DFT results

compound; space group; system; experiment; functional; remark; result
ReMoTe4; -; two-dimensional structure; -; LDA; -; DOS near EF (about ±0.2 eV) 0.356 states/eV per atom
CSi3; P3m1; -; -; r2SCAN; -; "DOS near EF (about ±0.2 eV) 0.220 states/eV per atom; average Fermi velocity 5.591 10⁵ m/s"
HfTi3Si2Ge2; Pm; -; -; LDA; -; DOS near EF (about ±0.2 eV) 0.300 states/eV per atom
RuNi; R-3m; +2% equibiaxial strain in (0001), other strain components zero; -; WC; -; DOS near EF (about ±0.2 eV) 1.491 states/eV per atom
AlWMo2; P2/m; biaxially strained by +1.6% in the (100) plane; -; PBE; -; "DOS near EF (about ±0.2 eV) 0.681 states/eV per atom; average Fermi velocity 4.134 10⁵ m/s"
Sn2HfRuO6; P4/mmm; in the Sn2HfZrO6 lattice; -; WC; -; "DOS near EF (about ±0.2 eV) 0.383 states/eV per atom; spin polarization near the Fermi level -26.03 %; largest atomic spin magnetic moment 1.110 μ_B"
cubic LuCu5; -; +2% equibiaxial strain in (001), other strain components zero; -; PBE; -; DOS near EF (about ±0.2 eV) 0.552 states/eV per atom
TaNbC2; R-3m; pressurized to 6 GPa; -; r2SCAN; -; "DOS near EF (about ±0.2 eV) 0.319 states/eV per atom; average Fermi velocity 7.971 10⁵ m/s"
Cr2NbN3; Immm; -; -; WC; -; "DOS near EF (about ±0.2 eV) 0.326 states/eV per atom; spin polarization near the Fermi level -21.54 %; largest atomic spin magnetic moment 2.144 μ_B"
NbMoSe4; P-6m2; -; -; optB88-vdW; -; DOS near EF (about ±0.2 eV) 0.484 states/eV per atom
Ta2NbC3; P-6; in the Ta2NbN3 lattice; -; r2SCAN; -; DOS near EF (about ±0.2 eV) 0.635 states/eV per atom
LaFeNi4; P-6m2; -; LaFeNi4 (alloy, P6/mmm): ordered moment 2.11 μB (for Fe, 20 K, neutron powder diffraction); WC; -; "DOS near EF (about ±0.2 eV) 0.997 states/eV per atom; spin polarization near the Fermi level -56.96 %; largest atomic spin magnetic moment 2.527 μ_B"
IrRuNi2Si4; Pm; -; -; PBEsol; -; DOS near EF (about ±0.2 eV) 0.350 states/eV per atom
fcc Cu; -; -; shear modulus 45.4 GPa (polycrystal, 295 K, reviewed average of published measurements), Young's modulus 125 GPa (annealed), C11 170.2 GPa (single crystal), C12 121.4 GPa (A1, single crystal, 298 K, adiabatic); LDA; -; "DOS near EF (about ±0.2 eV) 0.279 states/eV per atom; average Fermi velocity 11.49 10⁵ m/s; VRH shear modulus G 71.49 GPa; VRH Young's modulus 191.8 GPa; stiffness matrix element C11 248.0 GPa; stiffness matrix element C12 178.6 GPa"
Ni; Fm-3m; +1.5% equibiaxial strain in (001), other strain components zero; unstrained Ni (fcc, Fm-3m): ordered moment 0.6 μB (for Ni, 0 K, neutron diffraction); PBEsol; -; "DOS near EF (about ±0.2 eV) 1.761 states/eV per atom; average Fermi velocity 2.749 10⁵ m/s; spin polarization near the Fermi level -79.69 %; largest atomic spin magnetic moment 0.722 μ_B"
3C-BaRuO3; -; -; -; PBE; doubtful; "DOS near EF (about ±0.2 eV) 0.445 states/eV per atom; largest atomic spin magnetic moment 1.159 μ_B"